PaAl₄ in Imma, No. 74 (pH: 7) was studied in a Pourbaix diagram (r2SCAN, with tabulated energies of ions and oxides), where its aqueous decomposition free energy ΔG_pbx at 1.23 V and pH 7 equals 8.85 eV atom⁻¹, its fraction of non-O, non-H atoms dissolved or released as gas at pH 7 and 1.23 V equals 0.0 % and its Pilling–Bedworth ratio for the O-containing solids formed at pH 7 and 1.23 V equals 2.3. Within a Pourbaix diagram (r2SCAN+rVV10, with tabulated energies of ions and oxides), NaScZrTe4 in R3m (pH: 7) is found to have an aqueous decomposition free energy ΔG_pbx at 1.23 V and pH 7 of 4.38 eV atom⁻¹, a fraction of non-O, non-H atoms dissolved or released as gas at pH 7 and 1.23 V of 64 % and a Pilling–Bedworth ratio for the O-containing solids formed at pH 7 and 1.23 V of 0.4.